## Mg-Rh-Cu-In compound Mg$_{3}$RhCu$_{2}$In$_{3}$, (10$\bar{1}$0)-oriented film, about 13 Å thick (on the ordered crystal's own axes), with Hg for the outermost In
DFT (PBEsol) results
density of states within about 0.2 eV of the Fermi level: 0.427 states/eV per atom

## TiTa2 (space group I4/mmm), (110) surface, 11.6 Å film
r²SCAN+SOC results
calculated band gap: 0.00 eV

## monoclinic SnSi$_{7}$C$_{2}$ (space group Cm, monoclinic), neutral silicon vacancy (site 4 of 7), 30-atom cell
optB88-vdW results
remark: doubtful: a missing or small moment may come from starting with too little spin, or none
density of states within about 0.4 eV of the Fermi level: 0.199 states/eV per atom

## C11b Ti$_{2}$Pd
SCAN+rVV10 results
density of states within about 0.4 eV of the Fermi level: 0.685 states/eV per atom

## triclinic Bi$_{2}$CN$_{17}$ (space group P1, triclinic), middle pair
rVV10 results
net spin moment of the cell: 2 μB
largest spin moment on one atom: 0.351 μB

## tetragonal Nb-Au compound Nb$_{3}$Au$_{2}$ (space group I4/mmm, tetragonal), zinc incorporated on the gold sublattice, 1 in 10
PET-OMAD-S (machine-learned potential) results
substitution energy: 0.24 eV

## monoclinic NbW$_{3}$SSe$_{7}$ (space group Pm, monoclinic), neutral tungsten vacancy (site 1 of 3), 24-atom cell, from the pure elements
r²SCAN+rVV10 results
remark: doubtful: the cell, or its vacuum, may be too small for this result
defect formation energy: 3.73 eV

## cubic BN (boron nitride) (space group F$\bar{4}$3m, cubic)
DD-RSH-CAM results
calculated widest gap near the Fermi level: 6.758 eV
calculated gap between filled and empty levels: 6.758 eV
observed: band gap 6.2 eV (zinc blende, soft x-ray emission spectroscopy)

## NiC2N2Se2 (space group C2/m)
BEEF-vdW results
energy of formation: 0.26 eV/atom

## trigonal chromium vanadium molybdenum nitride (CrV$_{2}$MoN$_{4}$) (space group P3m1, trigonal), (11$\bar{2}$0) face, 4.1 Å film
HISS results
remark: doubtful: this k-mesh is coarse for a metal
work function: 4.02 eV

## tetragonal titanium vanadium oxide (Ti$_{2}$VO$_{6}$) (space group P4$_{2}$/mnm, tetragonal)
DFT (r2SCAN) results
calculated widest gap near the Fermi level: 0.525 eV
calculated gap between filled and empty levels: 0.487 eV

## trigonal GaAl$_{3}$N$_{3}$As (space group P3m1, trigonal), (11$\bar{2}$0) face, 8.2 Å film
hybrid DFT (HSE06) results
calculated band gap: 1.02 eV